Computed values

We ran DFT-HSE06 on trigonal Sr3Ag2Zn2P4 (P-3m1, No. 164) and found that its density of states within about 0.4 eV of the Fermi energy is 0.020 states/eV per atom. We ran r²SCAN+SOC on a (10-10)-oriented hexagonal PtAg5 surface (P-62m, No. 189) (8.5 Å thick layer) (remark: doubtful: it includes the strain energy of another functional's geometry) and found that its surface formation energy is 1.08 J m⁻². When rhombohedral CoCuSn6 (R-3, No. 148) is calculated with PET-OMat-S (machine-learned potential), the cell volume per atom is 23.6 Å³/atom. We ran evGW@r²SCAN on Ba incorporated on the Ca sublattice (Ba(Ca)) in tetragonal calcium thioaluminate (I422, No. 97) (1 out of 4) and found that its computed largest gap near EF is 5.758 eV and its computed energy separation between the highest filled and lowest empty states is 5.758 eV. In experiments on undoped CaAl2S4 (Fddd), the band gap is 4.83 eV (single crystal, 13 K, optical absorption). We ran r²SCAN+rVV10 on a (001)-oriented monoclinic zinc tungstate surface (P21/c, No. 14) (7.7 Å thick layer) and found that its computed bandgap is 2.49 eV. When the (10-10) surface of TiTaAl (P63/mmc) (11.8 Å film) is calculated with SCAN+rVV10, the density of states within about 0.2 eV of the Fermi energy is 0.694 states/eV per atom. We ran evGW@r²SCAN on Pt substituting for Sn in NiSnF6 (R-3) (1 in 4) and found that its computed largest gap near EF is 7.557 eV and its computed energy separation between the highest filled and lowest empty states is 7.557 eV. We ran HSEsol on CuZnTe2 (P3m1) and found that its computed bandgap is 0.00 eV. We ran DFT-HSE06 on a (010)-oriented orthorhombic CuBSe2 surface (Pna21, No. 33) (3.7 Å thick layer) and found that its surface formation energy is 0.20 J m⁻². We ran HISS on a (110)-oriented cubic TaRuCoGa surface (F-43m, No. 216) (4.3 Å thick layer) and found that its density of states within about 0.2 eV of the Fermi energy is 0.289 states/eV per atom, its spin polarization P close to the Fermi level is -27.55 % and its largest atomic spin magnetic moment is 1.623 Bohr magnetons. When a (11-20)-oriented rhombohedral NiAg2Al5 surface (R3m, No. 160) (7.1 Å thick layer) is calculated with DFT-PBEsol (remark: doubtful: the cells may differ in a second way, such as a distortion that only some of them made, so their differences needn't come from the stated change), the E_vac − EF is 4.22 eV. We ran DFT-PBEsol on a (10-10)-oriented hexagonal Zr3FeAl3Si2 surface (P-62m, No. 189) (17.1 Å thick layer) and found that its surface formation energy is 1.72 J m⁻². When a neutral Al vacancy (site 2 of 5) in Mo2CoAl9 (P1) (36-atom cell) is calculated with DFT-HSE06, the density of states within about 0.4 eV of the Fermi energy is 0.312 states/eV per atom. We ran BLYP on a (100)-oriented tetragonal TiIr2Ga surface (I4/mmm, No. 139) (8.1 Å thick layer) (remark: doubtful: it includes the strain energy of another functional's geometry) and found that its surface formation energy is 1.54 J m⁻². When HgAlGaSe2Te2 (C2) is calculated with DFT-PBEsol, the cell volume per atom is 28.6 Å³/atom. When the (010) surface of CsInBr3 (P-1) (7.5 Å film) is calculated with DFT (LDA) (remark: doubtful: it includes the strain energy of another functional's geometry), the surface formation energy is 0.14 J m⁻². We ran vdW-DF-cx on a (10-10)-oriented hexagonal Ca3Pd2In3Ge surface (P-62m, No. 189) (6.6 Å thick layer) (remark: doubtful: it includes the strain energy of another functional's geometry) and found that its surface formation energy is 1.11 J m⁻². We ran DFT-r2SCAN on Ta incorporated on the Nb sublattice (Ta(Nb)) in tetragonal KNaLaNbO5 (P4/nmm, No. 129) (1 out of 4) (remark: doubtful) and found that its energy of substitution is -0.58 eV. We ran DFT-HSE06 on a neutral Mo-site vacancy (V(Mo)) (next to 4 Mo and 4 W) in tetragonal W2Mo5 (I4/mmm, No. 139) (supercell of 35 atoms) and found that its density of states within about 0.4 eV of the Fermi energy is 0.442 states/eV per atom. When Pt incorporated on the Sn sublattice (Pt(Sn)) in 4H-tin disulfide (P63mc, No. 186) (1 out of 8) is calculated with vdW-DF, the energy of substitution is -0.14 eV. When orthorhombic MnRh6CdIn4 (Cmmm, No. 65) is calculated with DFT-r2SCAN, the density of states within about 0.4 eV of the Fermi energy is 0.294 states/eV per atom, the spin polarization P close to the Fermi level is 7.73 %, the largest atomic spin magnetic moment is 4.130 Bohr magnetons and the mixing energy relative to MnRh6In5 and MnRh6Cd5 in the Cmmm structure is -26.05 meV atom⁻¹. When cubic magnesium orthosilicate (Fd-3m, No. 227) is calculated with DFT-r2SCAN, the cell length a is 8.062 Å. In experiments on it, a = 8.076 Å (γ (spinel), 300 K, X-ray diffraction). We ran HSE12s on a neutral V vacancy (site 1 of 2) in TiV5Sb2 (P-4m2) (32-atom cell) and found that its density of states within about 0.4 eV of the Fermi energy is 0.551 states/eV per atom. We ran DFT-PBEsol on a (010)-oriented orthorhombic TiIr5 surface (Cmmm, No. 65) (11.6 Å thick layer) and found that its E_vac − EF is 5.13 eV. When the (11-20) surface of BaCaS2 (P63/mmc) (4.2 Å film) is calculated with r²SCAN+rVV10+SOC, the computed bandgap is 2.80 eV. We ran DFT-HSE06 on a (110)-oriented tetragonal KAgC2 surface (P4/mmm, No. 123) (6.0 Å thick layer) and found that its computed smallest direct gap is 3.964 eV. We ran vdW-DF-cx on a neutral P-on-Bi antisite in Y3PBi2 (P-3m1) (24-atom cell) and found that its density of states within about 0.4 eV of the Fermi energy is 0.228 states/eV per atom. When a neutral Pt-site vacancy (V(Pt)) (site 2 of 4) in tetragonal NbPt9Zn2 (P4/mmm, No. 123) (supercell of 24 atoms) is calculated with DFT-PBEsol, the density of states within about 0.4 eV of the Fermi energy is 0.636 states/eV per atom. When rhombohedral Hf5S8 (R-3m, No. 166) is calculated with r²SCAN-L, the density of states within about 0.4 eV of the Fermi energy is 0.324 states/eV per atom. We ran DD-r²SCANH on Cd incorporated on the Mg sublattice (Cd(Mg)) in zinc-blende magnesium selenide (1 out of 27) and found that its computed largest gap near EF is 4.500 eV and its computed energy separation between the highest filled and lowest empty states is 4.500 eV. When undoped MgSe (zinc blende, F-43m) is measured, the band gap is 4.05 eV (300 K). We ran rVV10 on a neutral Te-on-Sn antisite (Te(Sn)) (next to 5 Se and 1 Te) in monoclinic ordered SnSe1.5Te0.5 (Pm, No. 6) (24-atom cell, μi = μi(pure element)) (remark: doubtful: it relaxed to a cell whose proportions differ from the given one's by over 8%) and found that its formation enthalpy is 0.83 eV. When Cd incorporated on the Si sublattice (Cd(Si)) in C40 chromium disilicide (dopant: Cd, 4.17%) is calculated with PBEsol+DMFT, the largest local d moment surviving at long times in the paramagnet is 0.332 Bohr magnetons and the largest instantaneous d-shell magnetic moment is 1.891 Bohr magnetons.